MS1 predicts that NaRuF6 (space group R-3) ((0001)-plane biaxial strain: +1%, cell clamped out of plane) has a maximum local spin moment of 2.170 Bohr magnetons, an E_strained − E_unstrained of -0.525 meV per atom and a half-trace of the in-plane stress tensor (compression negative) of 0.128 GPa.

In the lab, unstrained Gd2O2S (P-3m1) shows an ordered moment of 6.78 μB (powder, for Gd, 1.8 K, magnetisation plateau above 12 T). HISS predicts that Gd2O2S (space group P-3m1) (on the lattice of Er2O2S) has a maximum local spin moment of 6.848 Bohr magnetons.

PBEsol gives MoCdInF6 (space group P312) a maximum local spin moment of 1.903 Bohr magnetons.

PBEsol+SOC gives CrNi2 (space group P63/mmc) (remark: doubtful) a maximum local spin moment of 0.056 Bohr magnetons.

LDA predicts that FrRuF6 (space group R-3) has a maximum local spin moment of 2.026 Bohr magnetons.

HSE06 predicts that K2VMnF6 (space group Fm-3m) has a maximum local spin moment of 4.448 Bohr magnetons.

PBEsol gives Na3MnH6 (space group R-3) (-1.2% equibiaxial strain in (11-20)) a maximum local spin moment of 1.671 Bohr magnetons, an E_strained − E_unstrained of 0.648 meV per atom and a half-trace of the in-plane stress tensor (compression negative) of -0.794 GPa.

HSE06 predicts that CaNi4O8 (space group R-3m) (+0.5% biaxial strain in the (0001) plane) has a maximum local spin moment of 1.699 Bohr magnetons.

HISS predicts that ZnRhF6 (space group R-3) ((0001)-plane biaxial strain: +2.4%, cell clamped out of plane) has a maximum local spin moment of 0.720 Bohr magnetons, an E_strained − E_unstrained of 2.156 meV per atom and a half-trace of the in-plane stress tensor (compression negative) of 1.065 GPa.

HSE06 gives Na2InRhCl6 (space group R3) a maximum local spin moment of 1.719 Bohr magnetons.

HLE17 predicts that Mn2CoAl (space group F-43m) (uniaxial [001] strain of -0.5%) has a maximum local spin moment of 3.764 Bohr magnetons.

r2SCAN+rVV10 gives Cd2MnI6 (space group P-31m) (with the lattice vectors of Ca2MnI6) a maximum local spin moment of 4.671 Bohr magnetons.

PBEsol gives In2MnZnF6 (space group Fm-3m) ((110)-plane biaxial strain: +2%, cell clamped out of plane) a maximum local spin moment of 4.353 Bohr magnetons, an E_strained − E_unstrained of 5.834 meV per atom and a half-trace of the in-plane stress tensor (compression negative) of 3.088 GPa.

In experiments on CsVI3 (P63/mmc), the ordered moment is 1.64 μB (for V, extrapolated to 0 K, by neutron scattering). r2SCAN predicts that CsVI3 (space group P63/mmc) (remark: not the ground state) has a maximum local spin moment of 2.796 Bohr magnetons.

BEEF-vdW predicts that GdYO2F2 (space group C2/m) has a maximum local spin moment of 6.759 Bohr magnetons.

r2SCAN gives Mg2Mn5STe6 (space group R3m) (on the lattice of Mg2Zn5STe6) a maximum local spin moment of 4.561 Bohr magnetons.

PBEsol gives Cs2PuCl6 (space group P-3m1) (+1.6% biaxial strain in the (11-20) plane) a maximum local spin moment of 3.955 Bohr magnetons, an E_strained − E_unstrained of 1.172 meV per atom and a half-trace of the in-plane stress tensor (compression negative) of 0.357 GPa.

r2SCAN gives BaNi3O4 (space group Cmmm) a maximum local spin moment of 1.200 Bohr magnetons.

r2SCAN predicts that CoPtF6 (space group R-3) (+0.8% biaxial strain in the (10-10) plane) has a maximum local spin moment of 2.690 Bohr magnetons, an E_strained − E_unstrained of 0.411 meV per atom and a half-trace of the in-plane stress tensor (compression negative) of 0.662 GPa.

r2SCAN+rVV10 predicts that Cs2NiF5 (space group P4/mmm) (uniaxial [001] strain of -3.6%) has a maximum local spin moment of 0.822 Bohr magnetons, an E_strained − E_unstrained of 6.135 meV per atom and a uniaxial stress σ (positive in tension) of -2.788 GPa.

TASK predicts that La2Mn2O3Te2 (space group I4/mmm) (on the lattice of La2Mn2O3Se2) has a maximum local spin moment of 4.416 Bohr magnetons.

WC gives Sr2RuTlO6 (space group Fm-3m) (remark: not the ground state) a maximum local spin moment of 1.491 Bohr magnetons.

r2SCAN predicts that TiWS2Te2 (space group P-6m2) (uniaxial [11-20] strain of -2%) has a maximum local spin moment of 0.099 Bohr magnetons.

HSE06+D3(BJ) gives copper(III) fluoride (CuF3) (space group C2/m) ((001)-plane biaxial strain: -2.4%, cell clamped out of plane) a maximum local spin moment of 1.286 Bohr magnetons, an E_strained − E_unstrained of 7.673 meV per atom and a half-trace of the in-plane stress tensor (compression negative) of -4.314 GPa.

PBEsol gives YbCo2 (space group I41/amd) a maximum local spin moment of 1.381 Bohr magnetons.

r2SCAN+rVV10 predicts that NaMoTl2F6 (space group Fm-3m) (+2% biaxial strain in the (111) plane) has a maximum local spin moment of 1.959 Bohr magnetons, an E_strained − E_unstrained of 2.662 meV per atom and a half-trace of the in-plane stress tensor (compression negative) of 1.348 GPa.

r2SCAN+SOC gives SrMn2F6 (space group P-31m) a maximum local spin moment of 4.613 Bohr magnetons and a max. abs. orbital moment on a single atom of 0.000 Bohr magnetons.

r2SCAN predicts that Mn3HgS2Te2 (space group P3m1) (remark: not the ground state) has a maximum local spin moment of 4.545 Bohr magnetons.

PBEsol+SOC predicts that DyAg3Ga2 (space group P6/mmm) (with the lattice vectors of DyCu3Ga2) has a maximum local spin moment of 4.530 Bohr magnetons and a max. abs. orbital moment on a single atom of 2.587 Bohr magnetons.

PBEsol predicts that Cs3CuF6 (space group P-1) (external pressure of 6 GPa) has a maximum local spin moment of 1.117 Bohr magnetons.

AM05+U predicts that Cu2NiSiO4 (space group P2/m) (uniaxial [001] strain of -0.8%) has a maximum local spin moment of 1.741 Bohr magnetons, an E_strained − E_unstrained of 0.500 meV per atom and a uniaxial stress σ (positive in tension) of -1.833 GPa.

Experiment gives unstrained CuCrO2 (R-3m) an ordered moment of 2.8 μB (single crystal, for Cr, 5 K, neutron diffraction). optPBE-vdW gives cuprous chromite (CuCrO2) (space group Cmcm) (uniaxial [100] strain of -1.5%) a maximum local spin moment of 2.724 Bohr magnetons, an E_strained − E_unstrained of 1.739 meV per atom and a uniaxial stress σ (positive in tension) of -3.068 GPa.